{"compound": "Al4FeNi2", "space_group": "I4/mmm", "method": "r2SCAN", "E_form [eV per atom]": -0.46}
{"compound": "tetragonal O3SnSr", "space_group": "I4/mcm", "system": "biaxially strained by +1.5% in the (001) plane", "method": "PBEsol", "volume per atom [Å³ per atom]": 13.5, "measured": "unstrained O3SnSr (Pnma): volume = 13.13 Å³/atom (diffraction)"}
{"compound": "Br6KRe", "space_group": "R-3", "system": "biaxially strained by -2% in the (0001) plane", "method": "PBEsol", "volume per atom [Å³ per atom]": 31.0}
{"compound": "β-Cr2N", "space_group": "P-31m", "method": "HSE06", "remark": "doubtful: it includes the strain energy of another functional's geometry", "E_form [eV per atom]": 0.42, "measured": "formation enthalpy = -114.2 kJ/mol (hexagonal, 298 K)"}